{"compound": "tetragonal Hf2 Ru1 Si2", "space_group": "P4/mbm, #127", "system": "neutral interstitial Si (Si_i), pure-element reservoirs, 30-atom supercell", "method": "HSE", "remark": "doubtful: it includes the strain energy of another functional's geometry", "defect formation energy [eV]": 1.42}
{"compound": "cubic Pu1 Te1", "space_group": "Fm-3m, #225", "system": "substitutional Y on the Pu site (Y_Pu), site fraction 1/16", "method": "GGA-PBEsol", "remark": "doubtful", "substitution energy E_sub [eV]": -0.45}
{"compound": "tetragonal Ga1 Ir2 Zn2", "space_group": "P4/mbm, #127", "system": "substitutional Sn on the Zn site (Sn_Zn), site fraction 1/12", "method": "GGA-PBEsol", "substitution energy E_sub [eV]": 0.31}
{"compound": "orthorhombic Al1 In2 P3", "space_group": "Cmc21, #36", "system": "(1 1 0) facet, film thickness 4.0 Å", "method": "GGA-PBEsol", "E_surf [J/m2]": 0.60}
{"compound": "RbCrC2O6", "space_group": "R-3", "system": "Ge substituting for C, 1 in 8", "method": "r²SCAN", "net μ_spin per cell [Bohr magnetons]": 12, "maximum site-projected spin moment [Bohr magnetons]": 2.622}
{"compound": "tetragonal C3 Ti2 Zr1", "space_group": "I4/mmm, #139", "method": "HSE", "remark": "doubtful: it includes the strain energy of another functional's geometry", "formation energy per atom [eV/atom]": -0.93}
{"compound": "orthorhombic C1 Ca2 Fe2 N1 P2", "space_group": "Imma, #74", "method": "r²SCAN", "average DOS within approximately ±0.4 eV of the Fermi level [states/eV per atom]": 0.264, "spin polarization near the Fermi level [%]": -2.12, "maximum site-projected spin moment [Bohr magnetons]": 1.868, "mixing enthalpy with respect to P4/nmm CaFePN and P4/nmm CaFePC [meV/atom]": -16.03}
{"compound": "triclinic Pb7 S2 Se3 Te2", "space_group": "P-1, #2", "system": "substitutional O on the Se site (O_Se) (site 1 of 2), site fraction 1/6", "method": "HSE", "calculated maximum bandgap in the neighbourhood of the Fermi energy [eV]": 1.079, "calculated energy gap between occupied and unoccupied states [eV]": 1.079}
{"compound": "VPd3", "space_group": "Pm-3m", "method": "r²SCAN", "remark": "not the ground state", "average DOS within approximately ±0.4 eV of the Fermi level [states/eV per atom]": 0.929, "spin polarization near the Fermi level [%]": 54.15, "G_VRH [GPa]": 62.87, "VRH-averaged elastic modulus E [GPa]": 167.4, "elastic tensor component C11 [GPa]": 197.7, "elastic tensor component C12 [GPa]": 149.5, "observed": "VPd3 (I4/mmm): shear modulus = 75.5 GPa (ultrasonic sound velocities at 10 MHz)"}
{"compound": "GaAl4P2As3", "space_group": "Imm2", "method": "HSE", "formation energy per atom [eV/atom]": -0.63}
{"compound": "orthorhombic In1 Pt5", "space_group": "Cmmm, #65", "system": "(0 1 0) facet, film thickness 6.0 Å", "method": "HSE", "remark": "doubtful: it includes the strain energy of another functional's geometry", "E_surf [J/m2]": 1.91}
{"compound": "rhombohedral Ge1 Ni1 Sr2", "space_group": "R3m, #160", "system": "neutral Ni antisite on the Ge site (Ni_Ge), supercell of 28 atoms", "method": "optPBE-vdW", "average DOS within approximately ±0.4 eV of the Fermi level [states/eV per atom]": 0.875}
{"compound": "Nb4VGa3", "space_group": "I4/mcm", "system": "(101) surface, 11.1 Å film", "method": "r2SCAN+SOC", "work function φ [eV]": 3.98}
{"compound": "tetragonal In3 La12 Mg1", "space_group": "P4/mmm, #123", "system": "neutral La-site vacancy (V_La) (site 1 of 5), supercell of 32 atoms", "method": "r2SCAN+SOC", "average DOS within approximately ±0.4 eV of the Fermi level [states/eV per atom]": 1.156}
{"compound": "rhombohedral Lu1 S2 Tl1", "space_group": "R-3m, #166", "system": "(11-20) facet, film thickness 5.8 Å", "method": "GAM", "IP [eV]": 4.29}
{"compound": "rhombohedral In4 S1 Se1 Te2", "space_group": "R3m, #160", "system": "substitutional Si on the In site (Si_In) (site 1 of 4), site fraction 1/16", "method": "r2SCAN+D3(BJ)", "lattice constant a [Å]": 4.133, "unit-cell parameter c [Å]": 50.83, "mean dopant–neighbour distance over the 4 closest atoms [Å]": 2.630, "ΔV_atom/V_atom [%]": -1.211}
{"compound": "orthorhombic Sc5 Si2 Te2", "space_group": "Cmce, #64", "method": "HSE", "calculated E_gap [eV]": 0.00}
{"compound": "tetragonal Ca1 Ir1 Ru1 Si2", "space_group": "I-4m2, #119", "system": "(1 0 0) facet, film thickness 4.1 Å", "method": "r2SCAN+SOC", "E_surf [J/m2]": 2.04}
{"compound": "rhombohedral C5 Hf1 Ta2 V2", "space_group": "R3m, #160", "system": "neutral Hf-site vacancy (v_Hf), pure-element reservoirs, 40-atom supercell", "method": "r²SCAN", "defect formation energy [eV]": 5.91}
{"compound": "tetragonal Co3 Fe4 Pd1", "space_group": "I4/mmm, #139", "system": "substitutional Rh on the Co site (Rh_Co) (next to 4 Co and 8 Fe), site fraction 1/12", "method": "DFT-LDA", "remark": "doubtful: it includes the strain energy of another functional's geometry", "substitution energy E_sub [eV]": 0.31}
{"compound": "monoclinic B1 Co2 Ni1", "space_group": "C2, #5", "system": "substitutional Pd on the Ni site (Pd_Ni), site fraction 1/8", "method": "r²SCAN", "remark": "doubtful", "substitution energy E_sub [eV]": 0.82}
{"compound": "monoclinic La3 N1 O1 S2", "space_group": "C2/m, #12", "method": "HSE", "minimum distance between any two atoms [Å]": 2.254}
{"compound": "orthorhombic O4 Pd1 Pt1 Rb2", "space_group": "Amm2, #38", "system": "(0 1 0) facet, film thickness 7.3 Å", "method": "HSE", "remark": "doubtful: it includes the strain energy of another functional's geometry", "E_surf [J/m2]": 0.18}
{"compound": "Ta2WN3", "space_group": "P3", "system": "Ti substituting for W, 1 in 6", "method": "r2SCAN+SOC", "substitution energy E_sub [eV]": -4.72}
{"compound": "tetragonal Ag2 Ge1 Mg1 Se4", "space_group": "I-4, #82", "method": "HSE12", "calculated maximum bandgap in the neighbourhood of the Fermi energy [eV]": 1.950, "calculated energy gap between occupied and unoccupied states [eV]": 1.950}
{"compound": "tetragonal As1 Pt5 Y1", "space_group": "P4/mmm, #123", "system": "substitutional Sn on the As site (Sn_As), site fraction 1/4", "method": "GGA-PBEsol", "average DOS within approximately ±0.4 eV of the Fermi level [states/eV per atom]": 0.220}
{"compound": "monoclinic Al8 Hf3 Sc1", "space_group": "Cm, #8", "method": "HSE", "average DOS within approximately ±0.4 eV of the Fermi level [states/eV per atom]": 0.277}
{"compound": "cubic Pu1 Ru1", "space_group": "Pm-3m, #221", "system": "(1 1 0) facet, film thickness 11.7 Å", "method": "GGA-PBEsol", "remark": "doubtful", "work function φ [eV]": 3.15}
{"compound": "hexagonal Ir1 Ru3", "space_group": "P-6m2, #187", "system": "substitutional Au on the Ru site (Au_Ru) (next to 3 Ir and 9 Ru), site fraction 1/27", "method": "r2SCAN-L", "average DOS within approximately ±0.4 eV of the Fermi level [states/eV per atom]": 0.898}
{"compound": "orthorhombic La2 P4 Pt1 Rh3", "space_group": "C222, #21", "system": "neutral interstitial C (C_i), pure-element reservoirs, 30-atom supercell", "method": "vdW-DF2", "remark": "doubtful: it includes the strain energy of another functional's geometry", "defect formation energy [eV]": 2.80}
{"compound": "Zr6Ga2Al", "system": "(10-10) film, about 13 Å thick (on the ordered crystal's own axes)", "method": "DFT-LDA", "work function φ [eV]": 3.96}
{"compound": "monoclinic Ge4 S1 Se3", "space_group": "P21/m, #11", "system": "2D sheet, 1L", "method": "rVV10", "⟨dNN⟩ [Å]": 2.541, "z_max − z_min of the atomic positions [Å]": 2.645, "lattice constant a [Å]": 3.948, "lattice parameter b [Å]": 8.712}